Simulation summary

- In2GeSiO7 [Cm]: PBEsol bulk modulus 132 GPa
- Fe$_2$Co$_3$Cu$_3$ [No. 99]: PET-OMat-S (machine-learned potential) bulk modulus 146 GPa
- Ti$_3$Co$_2$NiSiGe$_2$ [No. 6]: SevenNet-0 (machine-learned potential) bulk modulus 165 GPa
- HfZrSi2S2 [Imma]: PET-OMat-S+D3(BJ) (machine-learned potential) bulk modulus 134 GPa
- B1 ScN: PET-OMAD-S (machine-learned potential) bulk modulus 192 GPa; vs expt.: bulk modulus = 221 GPa (powder, synchrotron XRD in a diamond anvil cell to 53.9 GPa)
- Y$_2$ScAlO$_6$ [No. 146]: MACE-MPA-0 (machine-learned potential) bulk modulus 163 GPa
- hexagonal Mg4AsBr4Cl [No. 174]: PET-OMAD-S+D3(BJ) (machine-learned potential) bulk modulus 34 GPa
- Ni$_3$Cu$_2$Al$_5$ [No. 123]: PBE bulk modulus 143 GPa
- Ga$_4$TaNb$_3$O$_{16}$ [No. 121]: PBEsol bulk modulus 181 GPa
- VCr3Te6 [R-3]: PET-OMat-S (machine-learned potential) bulk modulus 45 GPa
- MnSb$_4$ [No. 12]: PET-OMat-S (machine-learned potential) bulk modulus 37 GPa
- Ge4STeSe2 [Pm]: rev-vdW-DF2 bulk modulus 28 GPa
- Re3MoSb2S4 [Pm]: MACE-MPA-0 (machine-learned potential) bulk modulus 73 GPa
- Si$_4$SnGe$_3$ [No. 42]: PET-OMat-S (machine-learned potential) bulk modulus 67 GPa
- Ru$_3$Co$_4$ [No. 12]: PET-OMat-S (machine-learned potential) bulk modulus 177 GPa
- Sn2PbGeSi4O16 [Cm]: MACE-MPA-0 (machine-learned potential) bulk modulus 193 GPa
- In$_2$Ga$_2$As$_2$SbP [No. 6]: PET-MAD-S 1.6 (machine-learned potential) bulk modulus 57 GPa
- matteuccite (NaH$_3$SO$_5$): MACE-MPA-0 (machine-learned potential) bulk modulus 22 GPa
- Hg2SSe [Pmn21]: PBEsol bulk modulus 55 GPa
- PdPtS$_2$ [No. 10]: PBE bulk modulus 115 GPa
- B$_4$N$_3$P [No. 8]: PET-OMat-S (machine-learned potential) bulk modulus 274 GPa
- KTlTiF$_6$ [No. 156]: PBEsol bulk modulus 30 GPa
- chlorargyrite (AgCl): PET-OMAD-S (machine-learned potential) bulk modulus 53 GPa; vs expt.: bulk modulus = 44.1 GPa
- Sn$_3$Ge$_3$Si$_4$ [No. 160]: GFN1-xTB (tight binding) bulk modulus 66 GPa
- Sn3PtSe4S4 [C2/m]: PET-OMat-S (machine-learned potential) bulk modulus 36 GPa
- ZrTa$_5$C$_6$ [No. 164]: PBEsol bulk modulus 325 GPa
- In$_2$Al$_3$As$_4$P [No. 44]: MACE-MPA-0 (machine-learned potential) bulk modulus 69 GPa
- Hg4Zn6Te5SSe4 [Pm]: Stillinger-Weber (force field) bulk modulus 59 GPa
- Mg2Cd2HgTe5 [R3m]: PBEsol bulk modulus 39 GPa
- GaAl$_4$Sb$_5$ [No. 160]: PET-MAD-S 1.6+D3(BJ) (machine-learned potential) bulk modulus 52 GPa
- Tl3VSe3S [R3m]: MACE-MPA-0 (machine-learned potential) bulk modulus 24 GPa
- AlB$_2$N$_2$P [No. 8]: r2SCAN+rVV10 bulk modulus 83 GPa